Compound; Space group; System; Theory; Remark; Result; lab value
Sc2VN3; -; film, in (10-10) orientation,, around 8 Å thick, {211} surface in the parent cubic setting, substitutional In on the outermost Sc sites; r²SCAN; -; "density of states within about 0.2 eV of the Fermi level 0.186 states/eV per atom; spin polarisation near the Fermi level 28.43 %; largest spin moment on one atom 1.124 μB"; -
GaAs; -; film, in (110) orientation,, thickness ≈ 10 Å; r²SCAN; -; ionization potential 5.20 eV; -
W2MoN3; Amm2; -; DFT-LDA; -; density of states within about 0.4 eV of the Fermi level 0.533 states/eV per atom; -
trigonal Pt2STeSe2; P3m1; -; DFT-LDA; doubtful: it includes the strain energy of another functional's geometry; energy of mixing from Pt2SSe3 and Pt2STe3 in the P3m1 structure 25.97 meV/atom; -
rock-salt CdO; -; -; DFT-LDA; -; "density of states within about 0.2 eV of the Fermi level 0.228 states/eV per atom; mean Fermi velocity 2.429 10⁵ m/s"; -
monoclinic ordered Sn0.5Ge0.5Se2; C2/m; ultrathin sheet, 2 monolayers; PBE+D3; -; electron affinity 5.48 eV; -
rhombohedral Mg2TiGeO6; R3; neutral Mg on the Ti site (Mg_{Ti}), 40-atom host supercell, chemical potentials taken from the elemental phases; GGA-PBE; -; formation energy 6.45 eV; -
monoclinic NbMoS2Se2; Pm; ultrathin sheet, 1L; PBE+D3(BJ); -; cleavage energy 0.60 J/m2; -
trigonal TaNb2C3; P-3m1; (10-10) surface plane, t_film = 10.9 Å; r²SCAN+rVV10; -; density of states within about 0.2 eV of the Fermi level 0.348 states/eV per atom; -
trigonal Ca2Mg2CdCuS6; P31m; -; PET-OMat-S (machine-learned potential); doubtful: the cell and its end members may not have kept one structure; energy of mixing from CaMgCuS3 and CaMgCdS3 in the P-62m structure 0.818 meV/atom; -
monoclinic Bi2Sb4Se6Te3; C2/m; ultrathin sheet, 1L; PBE+D3(BJ); -; electron affinity 4.64 eV; -
GaAl4Sb5; Cm; -; HSE03; -; "calculated widest gap near the Fermi level 1.480 eV; calculated gap between filled and empty levels 1.480 eV"; Al0.8Ga0.2Sb (alloy, F-43m): band gap = 1.49 eV (300 K, cast ingot, p-type 8.6e17 to 2.8e18 cm-3, optical)
MgCdZn2S4; Cm; (010) surface, 5.9 Å film; DFT-LDA; -; ionization potential 6.42 eV; -
trigonal ordered Sn0.125Ge0.625Si0.25; P3m1; As substituting for Sn (As_{Sn}), substitution level 1/4; rSCAN; -; density of states within about 0.4 eV of the Fermi level 0.154 states/eV per atom; -
Ti; -; (111) film, about 14 Å thick, with Ta for the outermost Ti; GGA-PBE; -; density of states within about 0.2 eV of the Fermi level 1.660 states/eV per atom; -
monoclinic ordered Mg0.8Zn0.2O; C2/m; (100) surface plane, t_film = 8.6 Å; r²SCAN; -; "mean distance to the nearest neighbour 1.957 Å; distance between the film's outermost nuclei 7.666 Å; shortest distance between two atoms 1.863 Å"; -
tetragonal Fe2CoNi2; I4/mmm; -; GGA-PBEsol; -; volume 10.7 Å³/atom; -
stishovite (SiO2); P4_2/mnm; (100) surface plane, t_film = 12.6 Å; HSE06@PBE; -; calculated smallest direct gap 6.740 eV; bulk SiO2 (P42/mnm): optical gap = 8.75 eV (single crystal, 290 K, optical absorption threshold)
pyrite CoS2; -; (001) surface plane, t_film = 10.8 Å; GGA-PBE; -; magnetic moment 0.00 μB/atom; -
rhombohedral PtCoO2; R-3m; (11-20) surface plane, t_film = 8.4 Å; GGA-PBEsol; -; "mean distance to the nearest neighbour 1.889 Å; distance between the film's outermost nuclei 6.996 Å; shortest distance between two atoms 1.837 Å"; -
VMn2AlO6; R3; -; PET-OMat-S (machine-learned potential); not the ground state; volume 10.3 Å³/atom; -
tetragonal ordered Sc0.5In0.5N; I4_1/amd; -; PET-OMat-S (machine-learned potential); -; volume 12.3 Å³/atom; -
monoclinic ordered W0.5Mo0.5Te2; Cm; ultrathin sheet, 1L; HSE; -; electron affinity 3.62 eV; -
theta-Al2O3; -; (100) surface plane, t_film = 5.8 Å; GGA-PBE; -; electron affinity 2.78 eV; Al2O3 (amorphous): electron affinity = 3 eV
hexagonal delafossite ScCuO2; -; (11-20) surface plane, t_film = 8.1 Å; HSE; -; ionization potential 4.91 eV; -
C49 TiSi2; Cmcm; (001) surface plane, t_film = 7.1 Å; GGA-PBEsol; -; "mean distance to the nearest neighbour 2.454 Å; distance between the film's outermost nuclei 5.533 Å; shortest distance between two atoms 2.369 Å"; -
InP; -; (110) film, about 12 Å thick, with Sb for the outermost P; HSE06@PBE; -; calculated band gap 0.91 eV; -
In5P2As3; R3m; (11-20) surface, 6.5 Å film; GGA-PBE; -; electron affinity 4.40 eV; -
tetragonal BSbO4; I-4; (100) surface plane, t_film = 9.6 Å; HSE06@PBE; -; ionization potential 7.92 eV; -
CrAlB3; Cm; (010) surface, 4.4 Å film; GGA-PBEsol; doubtful; work function 4.29 eV; -
Y2Sc2AlInN6; P2/m; -; MACE-MPA-0 (machine-learned potential); -; elastic Debye temperature 632.6 K; -
epsilon-GaTe; -; ultrathin sheet, 2 monolayers; rev-vdW-DF2; -; "mean distance to the nearest neighbour 2.571 Å; height between the outermost atoms 13.41 Å; mean spacing of the layers 8.404 Å"; -